crystal  space group  functional  V/N [A^3/atom]  experiment
hexagonal Pd3Pb2Sb  No. 194  r2SCAN+rVV10  21.1  -
cubic germanium diselenide  No. 227  r²SCAN  23.1  -
orthorhombic Ca3ZnO  No. 74  r²SCAN  22.1  -
tetragonal Ag2ZnO4  No. 141  r2SCAN+U  13.1  -
tetragonal La2MnPd9  No. 123  r²SCAN  17.4  -
AcAlO3  Pm-3m  r²SCAN  11.5  -
rhombohedral SrBiO3  No. 146  r²SCAN  16.4  SrBiO3 (P21/c): volume 15.38 Å³/atom (diffraction)
B2 PdBe  -  r²SCAN  11.1  volume 11.13 Å³/atom (diffraction)